Calculated properties

Measurements on BaSe (Fm-3m) find a highest zone-centre phonon of 100 cm⁻¹ (infrared reflection TO mode). Within LAK, NaCl-type BaSe (remark: without LO-TO splitting) is found to have a maximum zone-center phonon frequency (no LO-TO splitting) of 106 cm^-1. spinel Cr2CdSe4 (space group Fd-3m, No. 227) was studied in vdW-DF-cx, where its elastic tensor component C33 equals 93.0 GPa, its elastic tensor component C44 equals 32.4 GPa and its elastic tensor component C66 equals 32.4 GPa. Experimentally, MnNaF3 (Pnma) has a volume of 12.76 Å³/atom (diffraction). Within r2SCAN0, orthorhombic perovskite MnNaF3 is found to have a V/N of 12.4 A^3/atom. Within RPBE, CeOs4P12 (space group Im-3) is found to have a net magnetization of 0.00 μB/atom. Experiment gives Pb2V2O5(SeO3)2 (P-1) a volume of 14.04 Å³/atom (293 K, diffraction). Pb2V2O5(SeO3)2 (space group P-1) was studied in optB86b-vdW, where its V/N equals 14.0 A^3/atom. As measured, Hg3Bi2S2Cl8 (C2/m) has a band gap of 3.26 eV (optical measurement). Hg3Bi2S2Cl8 (space group C2/m, No. 12) (on the r2SCAN+rVV10 structure) was studied in G₀W₀@PBE, where its calculated band-gap energy equals 4.33 eV. BaTe4O9 (space group C2/c, No. 15) was studied in PBE, where its electronic part of the relative permittivity (ε_el) equals 4.31. Experiment gives CdIn2Te4 (I-4) a volume of 34.10 Å³/atom (diffraction). Within BLYP, defect chalcopyrite CdIn2Te4 (space group I-4) is found to have a V/N of 40.8 A^3/atom. Measurements on CaMgC2O6 (R-3) find a formation enthalpy of -2326.3 kJ/mol (dolomite, 298 K). Within LDA, dolomite (CaMgC2O6) is found to have a heat of formation of -2.48 eV per atom. When Mg3(BO3)2 (Pnnm) is measured, a = 4.497, b = 5.398, c = 8.416 Å (diffraction, on the paper's own axes). Within r2SCAN+D4, Mg3(BO3)2 (space group Pnnm) is found to have a unit-cell parameter a of 4.489 Å, a b of 5.374 Å and a unit-cell parameter c of 8.386 Å. In experiments on InCuSe2 (I-42d), a = 5.789, c = 11.612 Å (chalcopyrite, 298 K). Within PBEsol, chalcopyrite InCuSe2 is found to have a unit-cell parameter a of 5.766 Å and a unit-cell parameter c of 11.599 Å. Experiment gives CaSi2O5 (C2/c) a bulk modulus of 178.2 GPa (single crystal, single-crystal X-ray diffraction to 5.9 GPa). titanite-type CaSi2O5 (space group C2/c, No. 15) was studied in optB86b-vdW, Reuss's bound, as under hydrostatic pressure, where its bulk modulus B_0 equals 163 GPa. Measurements on InN (P63mc) find a = 3.548, c = 5.703 Å. Within revPBE, wurtzite InN (space group P63mc) is found to have a unit-cell parameter a of 3.602 Å and a unit-cell parameter c of 5.822 Å. Within rVV10, Tl3AsSe3 (space group R3m, No. 160) is found to have a bulk modulus B_0 of 24 GPa. PbAg7P3S12 (space group P21/c, No. 14) was studied in r2SCAN-L, where its heat of formation equals -0.29 eV per atom. schreibersite (Fe3P) was studied in PBE+D3, where its elastic tensor component C33 equals 344 GPa, its elastic tensor component C44 equals 100 GPa and its elastic tensor component C66 equals 108 GPa. Experimentally, ZrB12 (Fm-3m) has a C11 of 443 GPa (low-temperature measurement) and a C12 of 129 GPa (low-temperature measurement). Within r2SCAN+D3, ZrB12 (space group Fm-3m) is found to have an orientation-averaged shear modulus G of 221 GPa, an isotropic Young's modulus of 508 GPa, an isotropic Poisson's ratio of 0.152, an elastic tensor component C11 of 457 GPa, an elastic tensor component C12 of 136 GPa and an elastic tensor component C13 of 136 GPa. In experiments on K2SiO3 (orthorhombic), the formation enthalpy is -1589.9 kJ/mol (298 K). K2SiO3 (space group P21/c, No. 14) was studied in vdW-DF-cx, where its heat of formation equals -2.42 eV per atom. RbTiO5P (space group Pna21, No. 33) was studied in HSE06+D3, where its bulk modulus B_0 equals 95 GPa. Experimentally, NiS (B8 (NiAs type), P63/mmc) has an ordered moment of 1.5 μB (for Ni, at 0 K). Within PBE+D3, millerite (NiS) (space group R3m) (remark: D3 may have made this false) is found to have a local spin moment on Ni of 0.00 μ_B. Al4BaSe7 (space group Pc, No. 7) was studied in r2SCAN+D4, where its unit-cell parameter a equals 7.659 Å, its b equals 6.535 Å, its unit-cell parameter c equals 14.735 Å and its lattice angle β equals 121.13 °. spinel Sn3N4 (space group Fd-3m, No. 227) was studied in r2SCAN0, where its heat of formation equals 0.12 eV per atom. chalcopyrite ZnGeP2 was studied in r2SCAN+D4, where its elastic tensor component C33 equals 138 GPa, its elastic tensor component C44 equals 72.4 GPa and its elastic tensor component C66 equals 71.3 GPa. Experimentally, Hf2La2O7 (Fd-3m) has a highest zone-centre phonon of 755 cm⁻¹ (pyrochlore, powder, highest Raman-active mode, F2g, Raman spectroscopy). Within PBEsol, pyrochlore Hf2La2O7 (remark: without LO-TO splitting) is found to have a maximum zone-center phonon frequency (no LO-TO splitting) of 747 cm^-1. As measured, RhSb3 (Im-3) has a bulk modulus of 95 GPa (skutterudite, powder, 298 K, Birch fit below 10 GPa, B0' fixed at 6, high-pressure XRD). Within HSE06+D3, skutterudite RhSb3 is found to have a bulk modulus B_0 of 116 GPa. FeOCl (space group Pmmn) was studied in r2SCAN+rVV10, where its orientation-averaged shear modulus G equals 28.1 GPa, its isotropic Young's modulus equals 69.7 GPa, its isotropic Poisson's ratio equals 0.238, its elastic tensor component C11 equals 154 GPa, its elastic tensor component C12 equals 57.1 GPa and its elastic tensor component C13 equals 15.9 GPa. HgIn2Te4 (space group I-42m) was studied in PBEsol, where its heat of formation equals -0.25 eV per atom. Measurements on ZrB2 (P6/mmm) find a = 3.167, c = 3.529 Å. Within PBE, AlB2-type ZrB2 (space group P6/mmm, No. 191) is found to have a unit-cell parameter c of 3.542 Å. Measurements on Si (Fd-3m) find a band gap of 1.1 eV (crystalline). diamond cubic Si (on the r2SCAN structure) was studied in G₀W₀@HSE06, where its calculated band-gap energy equals 1.45 eV. Sn2Mn (space group I4/mcm, No. 140) was studied in r2SCAN0, where its net magnetization equals 1.25 μB/atom. SrMg3SiN4 (space group I41/a) was studied in vdW-DF2, where its heat of formation equals -1.11 eV per atom. When VOCl (Pmmn) is measured, the formation enthalpy is -607 kJ/mol (298.15 K). VOCl (space group Pmmn) was studied in optB88-vdW, where its heat of formation equals -2.06 eV per atom.